DFT results

With GGA-PBE, we obtain for LiInTe2 (I4/mcm) a CBM effective mass of 0.20 m0. With PW91, we obtain for the (010) face of AgAu₃ (#12) (4.3 Å thick film) (remark: doubtful: it includes the strain energy of another functional's geometry) a surface energy σ of 1.2 J m-2. With MACE-MPA-0 (machine-learned potential), we obtain for a neutral vacant Fe site (Va_Fe) in hexagonal iron(II) telluride (#194) (Te-rich limit, 32-atom supercell) a defect formation enthalpy ΔH_f of -0.4 eV. With GGA-PBEsol, we obtain for Mg₃SeO₆ (#148) an elastic constant C44 of 85.38 GPa, a highest Gamma-point phonon wavenumber of the calculated cell of 746.7 cm^-1, a ν (Hill average) of 0.254, a v_L (polycrystal) of 7.918 km s⁻¹, an aggregate shear-wave velocity V_S of 4.546 km s⁻¹ and a Debye temperature from elastic constants of 692.0 K. Calculations on CuAl₂ (#164) with GGA-PBEsol yield a lattice parameter a of 2.834 angstrom, a c-axis length of 6.180 angstrom, a ρ of 4.541 g/cm^3, a mean NN distance of 2.550 angstrom and a shortest interatomic distance of 2.550 angstrom. Experiment gives CuAl2 (θ, tetragonal, I4/mcm) a density of 4.34 g/cm³. Calculations on a neutral vacant Sc site (Va_Sc) (site 2 of 2) in Sc₃Y₂N₅ (#12) (simulation box of 30 atoms) with GGA-PBE yield a calculated largest gap near E_F of 0.614 eV and a calculated energy of the lowest unoccupied state relative to the highest occupied state of 0.000 eV. With PET-OMAD-S (machine-learned potential), we obtain for a neutral vacant S site (Va_S) in ordered ZnS₀.₅Se₀.₅ (#160) (28-atom cell, chemical potentials of the pure elements) a defect formation enthalpy ΔH_f of 3.6 eV. Calculations on the (100) face of ordered In₀.₂Al₀.₈Sb (#44) (8.9 Å thick film) with vdW-DF-cx yield a valence band maximum below the vacuum level of 4.8 eV. Calculations on GaAlFe₄O₈ (#216) with PET-OMat-S (machine-learned potential) yield an aggregate shear-wave velocity V_S of 3.720 km s⁻¹ and a Debye temperature from elastic constants of 563.1 K. Calculations on Cd4Zn2SeSTe4 (C2) with PET-OMAD-S (machine-learned potential) yield a Hill shear modulus of 16.22 GPa, a modulus of elasticity (Hill average) of 43.64 GPa, a highest Gamma-point phonon wavenumber of the calculated cell of 253.5 cm^-1, an energy relative to the composition-weighted average of Cd₂ZnSTe₂ and Cd₂ZnSeTe₂ in their Imm2 forms of -0.540 meV/atom, a ν (Hill average) of 0.345 and a v_L (polycrystal) of 3.480 km s⁻¹. Calculations on the (112̄0) face of SnCdSb₂ (#160) (9.4 Å thick film) with GGA-PBEsol yield an E_vac − E_CBM of 4.4 eV. With PET-OMat-S (machine-learned potential), we obtain for AgCo (#129) (remark: without LO-TO splitting) a highest-frequency Γ mode without LO–TO splitting of 243 cm^-1. Calculations on Pb₂Cs₂IBr₅ (#139) with r²SCAN yield a CBM effective mass of 0.21 m0. Calculations on AlLa₆Mg (#123) with GGA-PBEsol yield a DOS within ~0.4 eV of E_F of 1.270 states/eV per atom. With GGA-PBE, we obtain for the (112̄0) face of OsMo (#187) (6.9 Å thick film) a workfunction of 3.8 eV. With GGA-PBEsol, we obtain for cubic gallium antimonide an atomic volume of 29 Å³ per atom. With GFN1-xTB (tight binding), we obtain for a Sb substitutional on Se (Sb_Se) (site 1 of 2) in W₂NbTiS₄Se₄ (#187) (6.25% Sb-doped) a DOS within ~0.4 eV of E_F of 0.640 states/eV per atom. Calculations on the (010) face of Rh2O3(II)-type aluminum oxide (9.6 Å thick film) with r²SCAN yield an E_vac − E_CBM of 3.5 eV. When Al2O3 (phase not stated) is measured, the electron affinity is 1.35 eV. Calculations on a neutral Nb-on-Li antisite in ferroelectric LiNbO3 (R3c) (40-atom cell, from the pure elements) with AM05 (remark: doubtful: it includes the strain energy of another functional's geometry) yield a defect formation enthalpy ΔH_f of 2.2 eV. With r²SCAN, we obtain for the (110) face of Ba₂S₃ (#109) (8.3 Å thick film) an E_vac − E_CBM of 2.1 eV. With GGA-PBEsol, we obtain for the (100) face of α-cristobalite silica (#92) (5.0 Å thick film) a surface energy σ of 0.7 J m-2. Measurements on SiO2 (amorphous, fused silica) find a mean surface energy of 0.3 J/m² (approximate, solid-vapour). Calculations on the (112̄0) face of ordered Ca₀.₅Ba₀.₅S (#166) (6.3 Å thick film) with SevenNet-0+D3(BJ) (machine-learned potential) yield a surface energy σ of 1.0 J m-2. Calculations on a Ga substitutional on Si (Ga_Si) in Al₂CaSi₂ (#164) (8.33% Ga-doped) with GGA-PBEsol (remark: doubtful) yield an avg. dopant–NN distance (4 neighbors) of 2.570 angstrom. Calculations on a 2D form of VTiS₄ (#10) (number of layers: 2) with LDA (VWN) yield a magnetization M of 0.0 μB per atom. Calculations on a neutral vacant N site (Va_N) in WNbCN (#25) (32-atom cell, chemical potentials of the pure elements) with SevenNet-l3i5 (machine-learned potential) yield a defect formation enthalpy ΔH_f of 2.2 eV. With SevenNet-0 (machine-learned potential), we obtain for Cu (Fm-3m) an atomic volume of 12 Å³ per atom. In experiments on Cu (Fm-3m), the volume is 11.81 Å³/atom (diffraction). With GGA-PBEsol, we obtain for a (100) film of BaHCl (about 9 Å thick, with Ca for the outermost Ba) a valence band maximum below the vacuum level of 5.9 eV. With GGA-PBE, we obtain for a Te substitutional on Cl (Te_Cl) in ordered RbCl₀.₅I₀.₅ (#123) (1-in-8 replacement) (remark: doubtful: it includes the strain energy of another functional's geometry) a substitutional energy of 3.0 eV. With GGA-PBEsol, we obtain for CoRh (#166) a magnetization M of 1.1 μB per atom. With GGA-PBE, we obtain for a vanadium substitutional on Nb in Co₄NbTi (#216) (1-in-4 replacement) (remark: doubtful) a net μ_spin per cell of 6.085 Bohr magnetons. With PW91, we obtain for the (100) surface of marcasite-type FeSe2 (Pnnm) (11.7 Å film) (remark: doubtful) a workfunction of 4.9 eV. Calculations on ordered Sn₀.₂₅Ge₀.₇₅Se (#11) with rev-vdW-DF2 yield a harmonic mean of the directional hole effective masses of 0.170 m0.